First-principles data

When B(C) (site 1 of 2) in monoclinic GeSiC (Cm, monoclinic) (site fraction 1/12) is calculated with r²SCAN+D3(BJ)-ATM, the electronic density of states near the Fermi level (within about 0.4 eV) is 0.089 states/eV per atom.
When monoclinic ZrTi3Nb3 (P21/m, monoclinic) is calculated with rMS-RPBEl, the electronic density of states near the Fermi level (within about 0.4 eV) is 1.424 states/eV per atom.
When Ni(Co) (next to 6 Co, 2 Ge and 3 Si) in trigonal Co7Ge3Si (P3m1, trigonal) (site fraction 1/21) is calculated with r2SCAN meta-GGA (remark: doubtful: the cells may differ in a second way, such as a distortion that only some of them made, so their differences needn't come from the stated change), the electronic density of states near the Fermi level (within about 0.4 eV) is 0.685 states/eV per atom and the degree of spin polarisation around E_F is -34.73 %.
We ran r²SCAN+SOC on Si substituting for Ga (site 2 of 2) in Ag12Ga3Sn (P4/mmm) (1 in 6) (remark: doubtful: the k-mesh, or the interpolation on it, may be too coarse) and found that its electronic density of states near the Fermi level (within about 0.4 eV) is 0.329 states/eV per atom.
We ran r2SCAN meta-GGA on Ge(Sn) in L21 MnPd2Sn (site fraction 1/8) and found that its electronic density of states near the Fermi level (within about 0.4 eV) is 0.391 states/eV per atom, its degree of spin polarisation around E_F is -12.48 %, its total spin magnetic moment of the cell is 34.98 μB and its highest spin moment of any atom is 4.310 μB.
We ran OFR2 on monoclinic Sc4Sb2PS (P2/m, monoclinic) and found that its electronic density of states near the Fermi level (within about 0.4 eV) is 0.354 states/eV per atom.
When orthorhombic Ti4AlCNO (Imm2, orthorhombic) is calculated with HSE06 hybrid DFT, the electronic density of states near the Fermi level (within about 0.4 eV) is 0.220 states/eV per atom.
We ran r2SCAN meta-GGA on orthorhombic SmAg2Si2 (Fmmm, orthorhombic) and found that its electronic density of states near the Fermi level (within about 0.4 eV) is 0.841 states/eV per atom and its highest spin moment of any atom is 5.597 μB.
When V(Hf) (q = 0) in tetragonal HfZrGe2As2 (P4mm, tetragonal) (24 atoms per supercell) is calculated with HSE06 hybrid DFT, the electronic density of states near the Fermi level (within about 0.4 eV) is 0.383 states/eV per atom.
When triclinic Hf4Ga2S (P-1, triclinic) is calculated with optB88-vdW, the electronic density of states near the Fermi level (within about 0.4 eV) is 0.609 states/eV per atom.
When Fe14CoPt (Pm-3m) is calculated with r2SCAN meta-GGA, the electronic density of states near the Fermi level (within about 0.4 eV) is 0.589 states/eV per atom, the degree of spin polarisation around E_F is -54.39 % and the highest spin moment of any atom is 2.887 μB.
When hexagonal Ca5Pb3 (P63/mcm, hexagonal) is calculated with BEEF-vdW, the electronic density of states near the Fermi level (within about 0.4 eV) is 0.677 states/eV per atom.
We ran DFT-LDA on cubic NpAs (Fm-3m, cubic) and found that its electronic density of states near the Fermi level (within about 0.4 eV) is 3.332 states/eV per atom, its degree of spin polarisation around E_F is 89.29 % and its highest spin moment of any atom is 3.349 μB. Measurements on NpAs (Fm-3m) find an ordered moment of 2.5 μB (for Np).
When a neutral N interstitial in Yb5Ag3 (Fmmm) (32-atom cell) is calculated with DFT-LDA, the electronic density of states near the Fermi level (within about 0.4 eV) is 0.523 states/eV per atom.
When a neutral Ga-on-Al antisite (4-fold site) in Y2Zn4GaAl3 (P-4m2) (30-atom cell) is calculated with r²SCAN+SOC, the electronic density of states near the Fermi level (within about 0.4 eV) is 0.259 states/eV per atom.
We ran HISS on Mn5ZnGa4 (P4/mmm) and found that its electronic density of states near the Fermi level (within about 0.4 eV) is 0.268 states/eV per atom, its degree of spin polarisation around E_F is -3.41 % and its highest spin moment of any atom is 4.454 μB.
When hexagonal CaMg6In4 (P-6m2, hexagonal) is calculated with HSE06 hybrid DFT, the electronic density of states near the Fermi level (within about 0.4 eV) is 0.317 states/eV per atom.
When hexagonal TaMnB4 (P6/mmm, hexagonal) is calculated with SOGGA, the electronic density of states near the Fermi level (within about 0.4 eV) is 0.293 states/eV per atom and the highest spin moment of any atom is 2.011 μB.
We ran DFT (PBEsol) on Mg(W) (q = 0) in tetragonal MgWPd6 (P4/mmm, tetragonal) (32 atoms per supercell) and found that its electronic density of states near the Fermi level (within about 0.4 eV) is 0.579 states/eV per atom.
When Mg(In) in tetragonal Yb2Pd2In (P4/mbm, tetragonal) (site fraction 1/6) is calculated with HSEsol (remark: doubtful), the electronic density of states near the Fermi level (within about 0.4 eV) is 0.375 states/eV per atom.
When a neutral Ta vacancy in Ta2CN (P-6m2) (36-atom cell) is calculated with r2SCAN meta-GGA, the electronic density of states near the Fermi level (within about 0.4 eV) is 0.474 states/eV per atom.
We ran r2SCAN meta-GGA on P(Al) in tetragonal CuAl2O4 (I41/amd, tetragonal) (site fraction 1/8) and found that its electronic density of states near the Fermi level (within about 0.4 eV) is 0.254 states/eV per atom, its degree of spin polarisation around E_F is -92.44 %, its total spin magnetic moment of the cell is 2 μB and its highest spin moment of any atom is 0.438 μB.
We ran r2SCAN meta-GGA on Cd(Al) (site 4 of 4) in orthorhombic Pt2AgCuAl4 (Pmm2, orthorhombic) (site fraction 1/16) and found that its electronic density of states near the Fermi level (within about 0.4 eV) is 0.240 states/eV per atom.
We ran HSE06 hybrid DFT on V(Cu) (q = 0) in tetragonal AgCuAl3 (I4mm, tetragonal) (45 atoms per supercell) (remark: doubtful) and found that its electronic density of states near the Fermi level (within about 0.4 eV) is 0.291 states/eV per atom.